Calculated properties

Mo1 S4 W1 (space group #187) by LDA+SOC -> lowest optical phonon at the zone centre (negative if imaginary) 31.83 cm⁻¹
wurtzite AlP, at 1 GPa by DFT (PBEsol) -> lowest optical phonon at the zone centre (negative if imaginary) 95.79 cm⁻¹, mean electronic relative permittivity 8.401 [expt.: AlP (F-43m) at ambient pressure: electronic permittivity = 7.54]
Heusler MnFe$_2$Si by DFT (PBEsol) -> lowest optical phonon at the zone centre (negative if imaginary) 252.1 cm⁻¹
Pb1 S2 Zn1 (space group #160) by PET-OMat-S (machine-learned potential) -> lowest optical phonon at the zone centre (negative if imaginary) 32.31 cm⁻¹
rutile SnO$_2$ (space group #136), under biaxial strain of -1.2% in the (110) plane by DFT (PBEsol) -> lowest optical phonon at the zone centre (negative if imaginary) 84.93 cm⁻¹
Sr2BiNbO6 (space group P4/mmm) by MACE-MPA-0 (machine-learned potential) -> lowest optical phonon at the zone centre (negative if imaginary) -174.8 cm⁻¹
hcp Ag (space group #194) by EAM (force field) -> lowest optical phonon at the zone centre (negative if imaginary) 78.33 cm⁻¹
Co1 Cu2 Ni1 (space group #156) by PET-OMat-S (machine-learned potential) -> lowest optical phonon at the zone centre (negative if imaginary) 82.28 cm⁻¹
Te-I by PET-MAD-S 1.6 (machine-learned potential) -> lowest optical phonon at the zone centre (negative if imaginary) 84.36 cm⁻¹
Cu1 Pd1 Ti2 (space group #25) by EAM (force field) -> lowest optical phonon at the zone centre (negative if imaginary) 79.91 cm⁻¹
Br1 Hg1 P1 Sr1 (space group #25), +2% [010] uniaxial strain by PBE+D3(BJ) -> lowest optical phonon at the zone centre (negative if imaginary) 38.76 cm⁻¹
matlockite-type SrFCl, under biaxial strain of -1.2% in the (001) plane by DFT (PBEsol) -> lowest optical phonon at the zone centre (negative if imaginary) 105.0 cm⁻¹, mean electronic relative permittivity 3.007, long-wavelength refractive index (mean over directions) 1.734, birefringence (extraordinary less ordinary index) -0.021 [expt.: unstrained SrFCl (P4/nmm): electronic permittivity = 2.71 (in the basal plane), refractive index = 1.651 (at 589 nm, middle principal value)]
As1 Ga1 In2 Sb2 (space group #44) by PBE+D3(BJ) -> lowest optical phonon at the zone centre (negative if imaginary) 35.49 cm⁻¹
Mo1 N2 V1 (space group #164), under biaxial strain of +1.5% in the (0001) plane by DFT (PBEsol) -> lowest optical phonon at the zone centre (negative if imaginary) 227.0 cm⁻¹
Rh3 Se2 Si2 (space group #166) by DFT (r2SCAN) -> lowest optical phonon at the zone centre (negative if imaginary) -96.56 cm⁻¹
MoSeTe, sheet, +1.2% biaxial strain in its plane by Stillinger-Weber (force field) -> lowest optical phonon at the zone centre (negative if imaginary) 136.4 cm⁻¹